{"formula": "Pd2CuAg5", "sg": "P4/mmm", "xc": "HSE06 hybrid DFT", "calculated band-gap energy [eV]": 0.0}
{"formula": "Ca₃SrO₄", "sg": "Pm3̄m", "xc": "HSE06 hybrid DFT", "calculated band-gap energy [eV]": 5.0}
{"formula": "CrVO4-type aluminum phosphate", "xc": "DD-r²SCANH", "calculated band-gap energy [eV]": 9.6, "measured": "AlPO4 (phase not stated): optical gap = 8.1 eV"}
{"formula": "CuAgI₂", "sg": "P4̄m2", "xc": "HSE06 hybrid DFT", "calculated band-gap energy [eV]": 2.4}
{"formula": "Sn₂Na₂Se₃", "sg": "P3̄m1", "xc": "HSE06 hybrid DFT", "calculated band-gap energy [eV]": 0.9}
{"formula": "vacancy-ordered double perovskite potassium hexachlorotitanate", "xc": "HSE06 hybrid DFT", "calculated band-gap energy [eV]": 3.4}
{"formula": "TiTe2", "sg": "P63mc", "xc": "r²SCAN+D4", "calculated band-gap energy [eV]": 0.0, "measured": "TiTe2 (P-3m1): band gap = 0 eV (metallic, no gap)"}
{"formula": "Pb₃Pd₅K", "sg": "P4/mmm", "xc": "r2SCAN meta-GGA", "calculated band-gap energy [eV]": 0.0}
{"formula": "Ga₃InN₄", "sg": "P6₃mc", "xc": "r2SCAN meta-GGA", "calculated band-gap energy [eV]": 1.5, "measured": "Ga3InN4 (alloy, P63mc): band gap = 2.55 eV (film, 105 nm, 295 K, optical transmission)"}
{"formula": "β-lead(II) oxide", "xc": "HSE06 hybrid DFT", "calculated band-gap energy [eV]": 3.0, "measured": "band gap = 2.5 eV (orthorhombic beta)"}
{"formula": "ilmenite-type sodium bismuthate", "xc": "HSE06 hybrid DFT", "calculated band-gap energy [eV]": 2.7, "measured": "band gap = 2.53 eV"}
{"formula": "LaRuGe", "sg": "P4/nmm", "xc": "DFT (PBE)", "calculated band-gap energy [eV]": 0.0}
{"formula": "AgNa₃O₂", "sg": "Ibam", "xc": "DD-r²SCANH with spin-orbit coupling", "calculated band-gap energy [eV]": 3.3}
{"formula": "LiPbBr3", "sg": "R3c", "xc": "r²SCAN+rVV10", "calculated band-gap energy [eV]": 3.8}
{"formula": "TaCaSbO₆", "sg": "P312", "xc": "HSE06 hybrid DFT", "calculated band-gap energy [eV]": 4.7}
{"formula": "vacancy-ordered double perovskite TiRb₂I₆", "xc": "HSE06 hybrid DFT", "calculated band-gap energy [eV]": 1.7}